Simulation summary

AuCuCl$_6$ (space group R-3, No. 148) / r²SCAN / density ρ: 4.389 g/cm³ / mean NN distance: 2.390 Å / unit-cell parameter a: 6.157 Å / c: 16.36 Å / average nearest-neighbor distance at the 2-coordinate Cl site: 2.398 Å
VPbO$_2$ (space group R-3m, No. 166), uniaxial strain ε = +1% along [1-100] / CHGNet 0.3.0 (machine-learned potential) (remark: without LO-TO splitting) / highest phonon wavenumber at q = 0 (without LO–TO splitting): 483 cm^-1
TaVO$_5$ (space group P-1, No. 2) / BEEF-vdW / cell volume per atom: 11.6 Å3/atom; vs measured: TaVO5 (Pnma): volume 16.19 Å³/atom (diffraction)
Hf$_3$NbC$_2$N$_2$ (space group Cmmm, No. 65) / PET-OMat-S (machine-learned potential) (remark: without LO-TO splitting) / highest phonon wavenumber at q = 0 (without LO–TO splitting): 671 cm^-1
Ga4AlP2As3 (space group R3m) / r²SCAN / cell volume per atom: 21.8 Å3/atom
YAu$_2$Al (space group Fm-3m, No. 225) / PET-OMat-S (machine-learned potential) / lowest zone-center optical phonon frequency (negative if imaginary): 62.22 cm^-1
ScBrI$_2$ (space group C2/m, No. 12), under 6 GPa / LDA / lowest zone-center optical phonon frequency (negative if imaginary): 40.57 cm^-1
HfTaSi2 (space group P4/mmm) / OFR2 / N(E) within ~0.2 eV of E$_F$: 0.596 states/eV per atom / mean magnitude of the group velocity on the Fermi surface: 5.354 10⁵ m/s
NbRh$_2$Al$_3$ (space group P4/mmm, No. 123), (001)-plane biaxial strain: +1% / PET-OMat-S (machine-learned potential) / strain energy per atom: 2.165 meV per atom / mean in-plane stress (negative in compression): 2.353 GPa
SnGeSi (space group P3m1, No. 156), (0001)-plane biaxial strain: -1% / SevenNet-l3i5 (machine-learned potential) / lowest zone-center optical phonon frequency (negative if imaginary): 45.71 cm^-1
CdI2-type hafnium disulfide, under 4 GPa / evGW0@PBEsol / calculated band-gap energy: 1.64 eV; vs measured: HfS2 (CdI2-type layered hexagonal, P-3m1) at ambient pressure: band gap 2.01 eV (single crystal, 300 K, optical absorption)
HfV$_2$WN$_4$ (space group Pmm2, No. 25) / MS-B86bl / N(E) within ~0.2 eV of E$_F$: 0.334 states/eV per atom
Nb$_5$AlC$_2$ (space group P-6m2, No. 187) / r²SCAN / cell volume per atom: 15.0 Å3/atom
CsBr$_2$ (space group C2/m, No. 12), in the FrBr$_2$ lattice / TASK / calculated lowest direct band-gap energy E$_{dir}$: 2.552 eV
Fe2Zn3 (space group P-3m1) / PBEsol / net spin moment: 0.77 Bohr magnetons per atom
AlB2-type zirconium diboride (space group P6/mmm, No. 191) / SCAN+rVV10 / cell volume per atom: 10.2 Å3/atom; vs measured: volume 10.18 Å³/atom (diffraction)
pyrite-type GeN$_2$, under 15 GPa / r²SCAN (remark: without LO-TO splitting) / highest phonon wavenumber at q = 0 (without LO–TO splitting): 1036 cm^-1
KScSe$_2$ (space group R-3m, No. 166) / r²SCAN / static k value: 13.5
La$_2$PtS (space group R-3m, No. 166) / rev-vdW-DF2 / cell volume per atom: 27.2 Å3/atom
IrPt$_2$Fe (space group Pmmm, No. 47) / HSE06 (remark: not the ground state; doubtful) / isotropic shear modulus μ (Hill approximation): 92.21 GPa / polycrystalline Young's modulus (Hill): 246.8 GPa / Poisson's ratio (Hill): 0.338 / longitudinal sound velocity v$_l$ (polycrystalline): 4.551 km s⁻¹ / speed of sound (shear waves, polycrystal): 2.249 km s⁻¹ / elastic-constant Debye temperature T$_D$: 308.0 K
In$_2$Te$_5$ (diindium pentatelluride) (space group C2/m, No. 12), uniaxial strain ε = +2.25% along [010] / rVV10 (remark: without LO-TO splitting) / highest phonon wavenumber at q = 0 (without LO–TO splitting): 181 cm^-1
Al$_3$PNSb (space group P3m1, No. 156) / PET-OMAD-S (machine-learned potential) / lowest zone-center optical phonon frequency (negative if imaginary): 42.54 cm^-1
RhNiCuSn (space group F-43m, No. 216) / LDA / calculated band-gap energy: 0.00 eV
Pt$_3$Au$_2$ (space group P-3m1, No. 164) / PET-OMAD-S (machine-learned potential) / K$_0$: 226 GPa